Computed values

| Formula | Symmetry | Method | Volume [Å³ per atom] | experiment |
|---|---|---|---|---|
| PtInTe₄ (platinum indium telluride) | C2/m, no. 12 | r2SCAN+rVV10 | 27.7 | - |
| Ti₆CCl₁₂ | P1, no. 1 | r2SCAN+U | 21.2 | - |
| YbS2Cl2 | P-1 | r2SCAN+rVV10 | 24.4 | - |
| Sr₃Pd₂Al₃ intermetallic | Pnma, no. 62 | r²SCAN | 25.6 | - |
| NaCeCl₄ (sodium cerium chloride) | P-1, no. 2 | r2SCAN+U | 27.2 | - |
| Ir₅Sc₂GeB₂ | P4/mbm, no. 127 | r²SCAN | 13.4 | - |
| Sc₄RhGa₁₂ intermetallic | Im-3m, no. 229 | r²SCAN | 16.9 | - |
| silver(I) hexafluoroantimonate | R-3, no. 148 | r²SCAN | 15.8 | AgSbF6 (Ia-3): volume = 14.93 Å³/atom (diffraction) |
| NaCeCdCl6 | P-31c | r2SCAN+U | 28.2 | - |
| KFeAsF6 | C2 | r2SCAN+U | 16.5 | - |
| Tl₂USnTe₄ (thallium uranium tin telluride) | P2/m, no. 10 | r2SCAN+rVV10 | 34.9 | - |
| iodine oxytrifluoride | P2₁2₁2₁, no. 19 | r2SCAN+rVV10 | 14.8 | - |